Simulation summary

tetragonal Th₂Cu (space group I4/mcm), (101) surface, 11.1 Å thin film by r2SCAN meta-GGA -> specific surface energy 1.3 J/m²
wurtzite GaP (space group P63mc), (11-20) surface, 5.8 Å film by MS2 -> theoretical minimum direct energy gap 1.676 eV [measured: GaP (P63mc): band gap 2.19 eV (nanostructure, film, 10 K, photoluminescence excitation)]